Computed values

[DFT-LDA] Ba3SrNb2O9 in #164, Lu_Nb defect, on 1 of 4 sublattice sites: calculated widest DOS gap near the Fermi level EF = 2.494 eV, calculated HOMO-LUMO energy gap ΔEHL = 0.000 eV
[DD-r²SCANH] AcRhH6 in #166, Co_Rh defect, on 1 of 4 sublattice sites: calculated widest DOS gap near the Fermi level EF = 3.590 eV, calculated HOMO-LUMO energy gap ΔEHL = 3.590 eV
[HISS] chalcopyrite ZnSiP2, Ge_Si defect, on 1 of 8 sublattice sites: calculated widest DOS gap near the Fermi level EF = 2.285 eV, calculated HOMO-LUMO energy gap ΔEHL = 2.285 eV; vs measured: undoped ZnSiP2 (chalcopyrite, I-42d): band gap = 2.17 eV
[HSE] beta-NaFeO2-type MgSiN2, Se_N defect (site 2 of 2), dopant: Se, 6.25%: calculated widest DOS gap near the Fermi level EF = 2.832 eV, calculated HOMO-LUMO energy gap ΔEHL = 1.461 eV, net magnetic moment of the simulation cell (spin only) = 1 μB, maximum site-projected spin moment = 0.085 μB; vs measured: undoped MgSiN2 (wurtzite-type superstructure, orthorhombic, Pna21): band gap = 5.6 eV (powder, X-ray absorption and emission spectroscopy)
[GW (G0W0@r²SCAN)] Mg2SiO4 in Cmc21: calculated widest DOS gap near the Fermi level EF = 7.778 eV, calculated HOMO-LUMO energy gap ΔEHL = 7.778 eV; vs measured: Mg2SiO4 (Pnma): optical gap = 8.4 eV (optical absorption and reflectivity)
[r²SCAN] BiRhBr6, freestanding sheet: calculated widest DOS gap near the Fermi level EF = 1.855 eV, calculated HOMO-LUMO energy gap ΔEHL = 1.855 eV
[optB88-vdW] MgPbSSe in #187: calculated widest DOS gap near the Fermi level EF = 0.862 eV, calculated HOMO-LUMO energy gap ΔEHL = 0.862 eV
[r²SCAN+D3(BJ)] CdZn4Se4Te in #8: calculated widest DOS gap near the Fermi level EF = 0.265 eV, calculated HOMO-LUMO energy gap ΔEHL = 0.265 eV